C₂H₆N₁₀S₂ in P1̄ / DD-PBE0 / calculated band-gap energy 4.40 eV
Hf2Nb2WC5 in R3m, +1.6% biaxial strain in the (0001) plane / DFT-r2SCAN / volume per atom 11.8 Å³/atom
C₅H₆N₂O₅ in P1̄, at 2 GPa / r2SCAN0 / calculated band-gap energy 4.44 eV
BaSiZn in P6₃/mmc / DFT (LDA) / volume per atom 25.2 Å³/atom [experimental value: volume = 26.90 Å³/atom (diffraction)]
PbSb2O6 in P-31m, -0.75% uniaxial strain along [1-100] / DFT (LDA) / volume per atom 14.6 Å³/atom [experimental value: unstrained PbSb2O6 (P-31m): volume = 14.49 Å³/atom (diffraction)]
CdSSe₅Zn₅ in P3m1 / DFT-r2SCAN / calculated minimum direct band gap 1.783 eV
Li2CdSiSe3Te in Cm / MS2 / volume per atom 25.1 Å³/atom
BaKSb in F4̄3m / DFT-r2SCAN / volume per atom 46.7 Å³/atom
Mg₃S₄Zn in P4̄3m / DFT-r2SCAN / ΔEf -1.36 eV per atom
Al₂Ba₃O₆ in I4/mmm / MACE-MPA-0 (machine-learned potential) / single-crystal elastic constant C44 47.35 GPa / Hill-averaged Poisson ratio 0.286
Pt₃V in Pm3̄m, +2% biaxial strain in the (001) plane / LDA (VWN) / magnetic moment 0.32 Bohr magnetons per atom [experimental value: unstrained Pt3V (Cu3Au type, Pm-3m): saturation moment per atom = 0.0253 μB (atomically ordered)]
NbO₈Sc₂Ta in P2 / DD-RSH-CAM / calculated minimum direct band gap 6.317 eV / median energy of optical transitions 10.44 eV
In₄Pb in P3̄m1 / DFT-PBEsol / density 8.399 g/cm3 / mean nearest-neighbour distance 3.279 Å / lattice parameter along the a axis 3.365 Å / lattice parameter c 13.44 Å / mean distance d_avg of the 12 nearest atoms from the Pb site 3.382 Å
Pb₄SSeTe₂ in Imma, Imma order with 62% unlike pairs / DFT-HSE06 / ΔEf -0.48 eV per atom
AlAuNiPd₃ in P6̄m2 / PET-OMat-S (machine-learned potential) (remark: without LO-TO splitting) / highest Γ-point phonon frequency 240 cm⁻¹
Cu₄MgZr in F4̄3m / PET-OMat-S (machine-learned potential) / GH 48.75 GPa / aggregate Young's modulus Y (VRH) 127.0 GPa / single-crystal elastic constant C11 154.9 GPa / single-crystal elastic constant C12 83.34 GPa / single-crystal elastic constant C44 59.98 GPa / Hill-averaged Poisson ratio 0.302
Nb₈TaZr₃ in R3m, +1% biaxial strain in the (10-10) plane / DFT-HSE06 / electronic density of states near the Fermi level (within about 0.4 eV) 1.271 states/eV per atom / E_strained − E_unstrained 0.994 meV atom⁻¹ / average of the two in-plane principal stresses (tension taken as positive) 0.919 GPa
Al₅Ni₄Rh in P3m1, at 2 GPa / r2SCAN+rVV10 / volume per atom 12.6 Å³/atom
CaMnPH in P63mc / WC (remark: not the ground state) / electronic density of states near the Fermi level (within about 0.2 eV) 0.455 states/eV per atom / spin polarization P close to the Fermi level 3.78 % / largest atomic spin magnetic moment 3.323 Bohr magnetons
CO2 in Pnma, at 1 GPa / TPSSh / calculated band-gap energy 8.09 eV
Ti3Mg in Pm-3m / DFT-PBEsol / minimum optical phonon frequency ω_min at the Γ point (imaginary modes negative) 171.7 cm⁻¹
AgAlSr₂ in P2₁/m / DFT-HSE06 / volume per atom 33.6 Å³/atom
Pb3CdSe4 in I4/mmm, I4mm order / DFT-HSE06 (remark: doubtful: it includes the strain energy of another functional's geometry) / ΔEf -0.58 eV per atom
Al₃Ru in P6₃/mmc, -2% biaxial strain in the (11-20) plane / DFT-r2SCAN / volume per atom 14.8 Å³/atom
BiNi₂O₈Sb in Immm, on the lattice of Fe2BiSbO8 / mBEEF / calculated band-gap energy 0.00 eV
AgAu₂PSe₄ in I4̄2m / DFT-HSE06 / volume per atom 24.8 Å³/atom
AgAl₄NiPtRh in Pmmm / DFT (LDA) / calculated band-gap energy 0.00 eV
Al₂Co₄GaMn in Pmmm / DFT-r2SCAN (remark: doubtful) / electronic density of states near the Fermi level (within about 0.2 eV) 0.334 states/eV per atom / spin polarization P close to the Fermi level 46.15 % / largest atomic spin magnetic moment 3.306 Bohr magnetons
AlGe₃H₁₂N in R3m / rVV10 (remark: doubtful) / me* 0.72 m₀
In2GaBP4 in Amm2 / DFT-HSE06 / calculated band-gap energy 1.16 eV
C₁₀CdMn₂O₁₀ in P1̄ / rVV10 / volume per atom 15.0 Å³/atom
Ca2MgPd4Al3 in P-4m2 / MACE-MPA-0 (machine-learned potential) (remark: without LO-TO splitting) / highest Γ-point phonon frequency 285 cm⁻¹